NiRh5 (P-3m1); DFT-PBEsol; density ρ 12.13 g/cc; average nearest-neighbor distance 2.605 Å; cell parameter a 2.657 Å; unit-cell parameter c 12.83 Å; mean bond length between the Ni site and its 12 nearest neighbours 2.605 Å
RhThAs (P-42m); DFT-r2SCAN; density ρ 9.743 g/cc; average nearest-neighbor distance 2.738 Å; cell parameter a 6.749 Å; unit-cell parameter c 6.133 Å
HfSb (P213); DFT-PBEsol; density ρ 11.59 g/cc; average nearest-neighbor distance 2.894 Å; cell parameter a 5.562 Å; mean bond length between the Hf site and its 13 nearest neighbours 3.183 Å [experiment: a = 5.59 Å (FeSi type (B20))]
BiAuS2 (R-3m); DFT-PBEsol; density ρ 9.367 g/cc; average nearest-neighbor distance 2.718 Å; cell parameter a 4.004 Å; unit-cell parameter c 18.00 Å; mean bond length between the Au site and its 6 nearest neighbours 2.678 Å
Ge5MoRh4 (P4/mmm); DFT-r2SCAN; density ρ 10.10 g/cc; average nearest-neighbor distance 2.620 Å; cell parameter a 3.111 Å; unit-cell parameter c 14.78 Å; Ge-site bond distance averaged over the first neighbor shell 2.805 Å
IrTe6Br3 (R-3c); r2SCAN+rVV10; density ρ 6.396 g/cc; average nearest-neighbor distance 2.755 Å; cell parameter a 14.79 Å; unit-cell parameter c 9.845 Å; mean bond length between the Br site and its 2 nearest neighbours 2.932 Å [experiment: a = 14.624, c = 9.848 Å (X-ray cell quoted from ICSD 423673)]
C (Cmcm); DFT-r2SCAN; density ρ 3.247 g/cc; average nearest-neighbor distance 1.525 Å; cell parameter a 2.509 Å; length of lattice vector b 7.040 Å; unit-cell parameter c 8.346 Å; minimum pair distance r_min around C sites 1.518 Å [experiment: C (phase not stated): density = 3.5 g/cm³ (293 K, higher of two allotrope values)]
La6Sn3S2 (I4/mmm); DFT-r2SCAN; density ρ 5.453 g/cc; average nearest-neighbor distance 2.904 Å; cell parameter a 5.352 Å; unit-cell parameter c 26.66 Å; mean bond length between the S site and its 5 nearest neighbours 2.757 Å
In3Hg2Au3Se8 (P-4); DFT-r2SCAN; density ρ 7.263 g/cc; average nearest-neighbor distance 2.621 Å; cell parameter a 6.094 Å; unit-cell parameter c 12.12 Å; mean bond length between the Au site and its 4 nearest neighbours 2.609 Å
MgHg2ZnTe4 (P-4m2); DFT-HSE06; density ρ 6.247 g/cc; average nearest-neighbor distance 2.763 Å; cell parameter a 4.550 Å; unit-cell parameter c 12.86 Å; mean bond length between the Mg site and its 4 nearest neighbours 2.788 Å
Ga2AgMn (P4/mmm); DFT-PBEsol; density ρ 8.683 g/cc; average nearest-neighbor distance 2.616 Å; cell parameter a 2.723 Å; unit-cell parameter c 7.795 Å; mean bond length between the Ag site and its 12 nearest neighbours 2.846 Å
Cs2NbI6 (Fm-3m), +1.2% biaxial strain in the (110) plane; DFT-r2SCAN; density ρ 4.619 g/cc; average nearest-neighbor distance 3.097 Å; shortest center-to-vertex distance in the Cs coordination polyhedron 4.096 Å; maximum first-shell Cs–neighbour separation r_max 4.172 Å; ε⊥ (normal to the (110) plane) -0.664 %
Pd3Ag2Sb (Cmmm); DFT-r2SCAN; density ρ 10.82 g/cc; average nearest-neighbor distance 2.752 Å; cell parameter a 4.352 Å; length of lattice vector b 12.90 Å; unit-cell parameter c 3.590 Å; mean bond length between the Sb site and its 12 nearest neighbours 2.890 Å
Sc4La2Sb2S (Cm); DFT-r2SCAN; density ρ 5.119 g/cc; average nearest-neighbor distance 2.822 Å; cell parameter a 12.42 Å; length of lattice vector b 4.062 Å; unit-cell parameter c 9.437 Å; β angle of the conventional unit cell 92.20 deg
CrLi2RbO4 (I-42m), alternating spin-up and spin-down (110) planes; DFT-PBEsol; density ρ 3.440 g/cc; average nearest-neighbor distance 1.927 Å
V3Ga3Al2 (Pmmm); DFT-r2SCAN; density ρ 6.109 g/cc; average nearest-neighbor distance 2.630 Å; cell parameter a 3.702 Å; length of lattice vector b 3.938 Å; unit-cell parameter c 7.756 Å; mean bond length between the V site and its 12 nearest neighbours 2.718 Å
wurtzite ZnSe (P63mc), started as wurtzite; DFT-r2SCAN; density ρ 5.267 g/cc; average nearest-neighbor distance 2.453 Å; cell parameter a 3.999 Å; unit-cell parameter c 6.571 Å; minimum pair distance r_min around Zn sites 2.453 Å [experiment: density = 5.26 g/cm³ (wurtzite, 300 K), a = 3.98, c = 6.53 Å (wurtzite)]
Pt7Ge2Si2 (P3m1); DFT-r2SCAN; density ρ 14.34 g/cc; average nearest-neighbor distance 2.466 Å; cell parameter a 3.747 Å; unit-cell parameter c 14.93 Å; Pt-site bond distance averaged over the first neighbor shell 2.940 Å
Al5In2As6P (R3m); DFT-r2SCAN; density ρ 4.175 g/cc; average nearest-neighbor distance 2.458 Å; cell parameter a 4.079 Å; unit-cell parameter c 70.00 Å; mean bond length between the P site and its 4 nearest neighbours 2.482 Å
Y2AuCu (Pmc21); DFT-r2SCAN; density ρ 7.983 g/cc; average nearest-neighbor distance 2.862 Å; cell parameter a 4.584 Å; length of lattice vector b 5.499 Å; unit-cell parameter c 7.235 Å; mean bond length between the Y site and its 7 nearest neighbours 3.012 Å
YSb2O4Cl (P4/mmm); DFT-PBEsol; density ρ 5.908 g/cc; average nearest-neighbor distance 2.313 Å; cell parameter a 3.756 Å; unit-cell parameter c 8.603 Å; mean bond length between the Y site and its 8 nearest neighbours 2.337 Å
NiRu4V5 (P4/mmm); DFT-r2SCAN; density ρ 9.124 g/cc; average nearest-neighbor distance 2.558 Å; cell parameter a 3.024 Å; unit-cell parameter c 14.28 Å; mean bond length between the Ni site and its 14 nearest neighbours 2.668 Å
PtAg2Sn4 (C2/m); DFT-r2SCAN; density ρ 9.313 g/cc; average nearest-neighbor distance 2.739 Å; cell parameter a 13.07 Å; length of lattice vector b 4.342 Å; unit-cell parameter c 5.716 Å; β angle of the conventional unit cell 103.2 deg
Zr2SeS (Ama2); DFT-PBEsol; density ρ 6.599 g/cc; average nearest-neighbor distance 2.628 Å; cell parameter a 7.218 Å; length of lattice vector b 7.262 Å; unit-cell parameter c 11.27 Å
PbFeGe (P42/mcm); DFT-r2SCAN; density ρ 9.774 g/cc; average nearest-neighbor distance 2.697 Å; cell parameter a 6.606 Å; unit-cell parameter c 5.227 Å
CrW3O12 (Cm); DFT-r2SCAN; density ρ 6.017 g/cc; average nearest-neighbor distance 1.757 Å; cell parameter a 10.67 Å; length of lattice vector b 10.71 Å; unit-cell parameter c 3.845 Å; β angle of the conventional unit cell 90.42 deg
Rb2TlLuCl6 (P4/mmm); DFT-r2SCAN; density ρ 3.557 g/cc; average nearest-neighbor distance 2.838 Å; cell parameter a 5.576 Å; unit-cell parameter c 11.46 Å; mean bond length between the Lu site and its 2 nearest neighbours 2.499 Å
PtBi2 (C2/m); DFT-PBEsol; density ρ 13.49 g/cc; average nearest-neighbor distance 2.826 Å; cell parameter a 12.81 Å; length of lattice vector b 4.198 Å; unit-cell parameter c 5.746 Å; β angle of the conventional unit cell 102.3 deg [experiment: PtBi2 (pyrite, Pa-3): density = 13.526 g/cm³ (298 K)]
SnNaPO5 (C2/c); DFT-HSE06; density ρ 4.342 g/cc; average nearest-neighbor distance 1.718 Å; cell parameter a 6.836 Å; length of lattice vector b 8.702 Å; unit-cell parameter c 7.170 Å; β angle of the conventional unit cell 115.0 deg
Ni6CoPd (Pmm2); DFT-PBEsol; density ρ 9.770 g/cc; average nearest-neighbor distance 2.443 Å; cell parameter a 4.060 Å; length of lattice vector b 5.021 Å; unit-cell parameter c 4.315 Å; mean bond length between the Pd site and its 12 nearest neighbours 2.521 Å
Pb3SeTe2 (P-3m1); DFT-r2SCAN; density ρ 8.022 g/cc; average nearest-neighbor distance 3.185 Å; cell parameter a 4.536 Å; unit-cell parameter c 11.10 Å; Pb-site bond distance averaged over the first neighbor shell 3.199 Å
Co2RuMo (I4/mmm); DFT-PBEsol; density ρ 10.84 g/cc; average nearest-neighbor distance 2.566 Å; cell parameter a 3.629 Å; unit-cell parameter c 7.326 Å; mean bond length between the Mo site and its 12 nearest neighbours 2.574 Å